InAlAsP [Pmn2_1, no. 31] (lattice fixed to that of InGaAsP) was studied in HSE06@PBE, where its theoretical smallest direct gap equals 2.035 eV.
Within PBEsol, YbPbS2 [R-3m] (remark: 4f levels left out) is found to have a theoretical smallest direct gap of 1.489 eV.
Within PBEsol, Sr3HfSnO7 (strontium hafnium tin oxide) [I4mm, no. 107] (biaxial ε∥ = +0.75%, (001) plane) is found to have a theoretical smallest direct gap of 3.361 eV.
A sheet of Bi2OSe2 was studied in PBE+D3(BJ), where its theoretical smallest direct gap equals 1.106 eV.
Rb4ZrSe4 (rubidium zirconium selenide) [P-43m, no. 215] (biaxial ε∥ = -2%, (110) plane) was studied in PBE, where its theoretical smallest direct gap equals 2.748 eV.
Li2GaAlO4 (lithium gallium aluminum oxide) [C2/m, no. 12] was studied in HSE06@PBE, where its theoretical smallest direct gap equals 6.538 eV.
Within PBE+D3, MgZnO2 (magnesium zinc oxide) [R-3m, no. 166] (+2.4% biaxial strain parallel to (0001), zero out-of-plane strain) is found to have a theoretical smallest direct gap of 2.353 eV. In experiments on MgZnO2 (alloy, P63mc), the band gap is 4.5 eV (film).
Within PBEsol, Hf3Si3N8 [R3, no. 146] is found to have a theoretical smallest direct gap of 2.773 eV.